DFT results

Nb2TaC3 [I4/mmm, #139] | PET-OMAD-S (machine-learned potential) | volume 11.0 Å³ per atom
Si6CGe5 [P3m1, #156], under biaxial strain of -1.5% in the (0001) plane | PET-MAD-S 1.6 (machine-learned potential) | volume 19.0 Å³ per atom
Hf2LaKO6 [P4/mmm, #123], under 1.5 GPa | MACE-MPA-0+D3(BJ) (machine-learned potential) | volume 13.7 Å³ per atom
InN [P63/mmc] | GGA-PBE | volume 13.4 Å³ per atom [experimental value: InN (P63mc): volume 15.39 Å³/atom (diffraction)]
AlScYN3 [P3m1, #156], -2.4% uniaxial strain parallel to [1-100] | DFT-LDA | volume 10.9 Å³ per atom
Cd2Zr [I4/mmm, #139], under biaxial strain of -1.5% in the (001) plane | GGA-PBE | volume 21.6 Å³ per atom
Hg2SrTl [Fm-3m, #225] | DFT-LDA | volume 24.6 Å³ per atom
fcc palladium, under biaxial strain of -1% in the (110) plane | MEAM (force field) | volume 14.6 Å³ per atom [experimental value: unstrained Pd (Fm-3m): volume 14.71 Å³/atom (diffraction)]
θ-aluminum oxide [C2/m, #12], +2% uniaxial strain parallel to [001] | rigid-ion Morse (force field) | volume 8.9 Å³ per atom [experimental value: unstrained Al2O3 (C2/m): volume 9.37 Å³/atom (diffraction)]
Ni4CoSi10 [R-3m, #166], -1.5% uniaxial strain parallel to [0001] | GFN1-xTB (tight binding) | volume 14.6 Å³ per atom
Al4PSb3 [Pmm2, #25], under biaxial strain of +2% in the (001) plane | GGA-PBEsol | volume 27.3 Å³ per atom
TiCa2GeN4 [I-4, #82] | GGA-PBEsol | volume 13.7 Å³ per atom